Simulation summary

Task: estimate the r2SCAN result for NaYGa₄ (P-6m2, no. 187).
Answer: net spin moment 0.00 μ_B/atom

Task: estimate the r2SCAN result for Nb₄AlC₃ MAX phase.
Answer: vF (rms) 4.11 10⁵ m/s

Task: estimate the r2SCAN+rVV10 result for RbHg2SbBr2 (Amm2).
Answer: V/N 36.6 Å3/atom

Task: estimate the PBEsol, Reuss's bound at 300 K result for B1 HoAs.
Answer: BR (300 K, PBEsol) 83 GPa

Task: estimate the PBEsol result for ZrNiAl (P-62m, no. 189).
Answer: ρ 6.29 g cm⁻³ and density of states at the Fermi level 0.40 per eV per atom

Task: estimate the r2SCAN result for LiWH₄ (I4₁/amd, no. 141).
Answer: highest Γ-point phonon frequency without LO–TO splitting 1699 cm-1 and minimum optical vibrational frequency -114 cm-1

Q: What does an independent-particle absorption spectrum (r2SCAN+rVV10, shifted to HSE06's gap) give for BaSrNI (R-3m, no. 166)?
A: The independent-particle electronic dielectric constant is 5.12, the IPA birefringence Δn(0) in the static limit is 0.045, the long-wavelength refractive index (IPA) is 2.26, the variation of the optical absorption onset with polarisation is 0.25 eV and the computed blueshift of the optical absorption onset from the electronic band gap is 0.57 eV.

Q: What does PBEsol, Reuss's bound at 300 K give for K₂P₃ (Fmmm, no. 69)?
A: The BR (300 K, PBEsol) is 15.5 GPa.

Task: estimate the HSE06 result for Cs₃Bi₂Br₉ perovskite.
Answer: computed smallest valence-to-conduction band separation at the same k-point 3.14 eV
As measured, it has an optical gap of 2.58 eV (layered vacancy-ordered triple perovskite, powder, 300 K, diffuse reflectance).

Task: estimate the r2SCAN, of the electrons alone result for Tl₂HgGeTe₄ (I-42m, no. 121).
Answer: index of refraction 3.762 and double refraction 0.189

Task: estimate the r2SCAN result for Li2Mg2In (R-3m).
Answer: ρ 2.89 g cm⁻³, formation energy with respect to competing phases 18 meV atom⁻¹ and density of states at the Fermi level 0.22 per eV per atom

Q: What does PBEsol give for SrPt₃Be₂ (P6/mmm, no. 191)?
A: The ρ is 12.50 g cm⁻³ and the density of states at the Fermi level is 0.30 per eV per atom.

Task: estimate the r2SCAN+rVV10 result for NaCaPt₂P₂ (P-6m2, no. 187).
Answer: E_form -0.90 eV per atom

Q: What does r2SCAN give for Bi₂ZnTiO₆ (I4mm, no. 107)?
A: The V/N is 13.3 Å3/atom.

Task: estimate the PBE result for Cs₄PbSe₃ (Cm, no. 8).
Answer: ρ 4.10 g cm⁻³, formation energy with respect to competing phases 34 meV atom⁻¹ and cohesive energy (E_coh) 2.63 eV per atom

Task: estimate the r2SCAN result for UAl₃C₃ (P6₃/mmc, no. 194).
Answer: V/N 12.5 Å3/atom

Task: estimate the time-dependent LDA result for BaRh₆P₄ (P-6m2, no. 187).
Answer: energy loss at the strongest EEL peak by time-dependent density functional theory 25.9 eV

Task: estimate the r2SCAN+D4 result for SiBr2 (Pnma).
Answer: E_form -0.71 eV per atom

Q: What does r2SCAN+rVV10 give for RbI3 (Pnma)?
A: The computed bandgap is 1.97 eV.

Q: What does r2SCAN give for Th₃PtCd₅ (P-6, no. 174)?
A: The net spin moment is 0.00 μ_B/atom.

Task: estimate the r2SCAN result for PtBr₂ (Pnnm, no. 58).
Answer: net spin moment 0.00 μ_B/atom

Q: What does r2SCAN+rVV10 give for NaAlTe2 (I-42d)?
A: The V/N is 33.0 Å3/atom.

Q: What does r2SCAN+rVV10 give for Pb₂ThO₄ (I4/mmm, no. 139)?
A: The net spin moment is 0.00 μ_B/atom.

Task: estimate the PBE0 result for LiAlF₄ (F-43m, no. 216).
Answer: computed bandgap 10.03 eV

Q: What does r2SCAN+U, averaged at 300 K give for FeIn₃O₆ (Ia-3, no. 206)?
A: The average hole effective mass is 4.84 m_e.

Task: estimate the r2SCAN result for ThAuSi (P-6m2, no. 187).
Answer: electrical resistivity of a square nanowire 8 nm wide at room temperature (r2SCAN) 127.3 μΩ cm

Q: What does r2SCAN+U give for Li₂NiF₆ (P-31m, no. 162)?
A: The ν of the most intense IR absorption is 609 cm-1, the IIR of the most intense line is 730 km/mol per formula unit, the volume-normalised total infrared band strength is 33.11 km/mol per Å³, the IR intensity ratio I_max/ΣI is 26 % and the highest Γ-point phonon frequency without LO–TO splitting is 620 cm-1.

Q: What does r2SCAN give for ZnTe?
A: The ρ is 5.60 g cm⁻³, the formation energy with respect to competing phases is -402 meV atom⁻¹ and the cohesive energy (E_coh) is 2.44 eV per atom.
In the lab, it shows a density of 5.54 g/cm³ (zinc blende) and a cohesive energy of 2.4 eV per atom.

Q: What does r2SCAN+rVV10 give for TiOF₂ (Cc, no. 9)?
A: The V/N is 12.7 Å3/atom.

Q: What does PBEsol with the coupling to phonons give for theta-CuAl₂ (I4/mcm, no. 140)?
A: The electronic specific heat coefficient γ is 3.23 mJ/(mol K²).

Task: estimate the r2SCAN result for La₂AsO₄(N₃) (C2/m, no. 12).
Answer: high-frequency dielectric constant ε∞ 3.53

Q: What does at 1064 nm, r2SCAN carried to HSE06's gap by Miller's rule give for PbBeF₄ (I-42m, no. 121) (wavelength: 1064)?
A: The effective nonlinear coefficient d_eff at 1064 nm in the optimum phase-matching direction is 0.91 pm/V, the phase-matched figure of merit d_eff²/n³ at 1064 nm is 0.20 pm²/V², the powder SHG coefficient at 1064 nm is 0.79 pm/V and the d_max at 1064 nm for E(2ω) ∥ E(ω) is 1.07 pm/V.